Computed values

4H-metallic silver (space group P63/mmc, no. 194), -4.5% biaxial strain in the (0001) plane; SCC-DFTB (tight binding); atomic volume 18.3 Å³ per atom [measured: unstrained Ag (P63/mmc): volume 18.04 Å³/atom (diffraction)]
NaZnAs (space group P4/nmm, no. 129); LDA; atomic volume 19.0 Å³ per atom